Simulation summary

GaAl2N3 (P3m1), Hg substituting for Al (site 3 of 4), 1 in 16 / GGA-PBE / M_tot per cell 1 Bohr magnetons / maximum local spin moment 0.304 Bohr magnetons
ordered Hf0.25Zr0.75N (#44) / PET-OMat-S (machine-learned potential) / VRH shear modulus G 141.2 GPa / isotropic Young's modulus in the Voigt–Reuss–Hill (VRH) scheme 353.1 GPa / VRH Poisson's ratio 0.250
karelianite (V2O3) / SevenNet-l3i5 (machine-learned potential) (remark: doubtful: it relaxed to a cell whose proportions differ from the given one's by over 8%) / atomic volume 10.7 Å3/atom [observed: volume 9.86 Å³/atom (diffraction)]
Cd5ZnSe6 (#146), Bi substituting for Cd (site 2 of 3), 1 in 10 / GGA-PBEsol (remark: doubtful: the moment doesn't fit the electron count, so bands are partly filled on this k-mesh) / M_tot per cell 0.778 Bohr magnetons / maximum local spin moment 0.172 Bohr magnetons
YLuF6 (#10), neutral F monovacancy (next to 3 F, 2 Lu and 1 Y), 32-atom cell / GGA-PBE / M_tot per cell 1.001 Bohr magnetons / maximum local spin moment 0.173 Bohr magnetons
LiAuSn2(10-10) surface (#164), 7.5 Å film / PET-OMat-S (machine-learned potential) / surface energy 0.46 J m-2
CoNiAl5(010) surface (#8), 5.6 Å film / r2SCAN meta-GGA / DOS within ~0.2 eV of E_F 0.570 states/eV per atom
Ga2SeS (R3m), sheet, 1 layer / PBE+D3 (remark: doubtful) / E_vac − E_CBM 3.80 eV
NbW3Se4Te4 (#6) / PBE+D3(BJ) / atomic volume 22.3 Å3/atom
Pd3Ru2PtSi3 (#38) / GGA-PBEsol / formation energy per atom -0.54 eV/atom
NbWS4 (#187), Br substituting for S (next to 3 W), 1 in 16 / GGA-PBE (remark: doubtful: it includes the strain energy of another functional's geometry) / ΔE_sub 1.28 eV
Al3GaPAs3 (Pm) / PET-OMat-S (machine-learned potential) / atomic volume 22.9 Å3/atom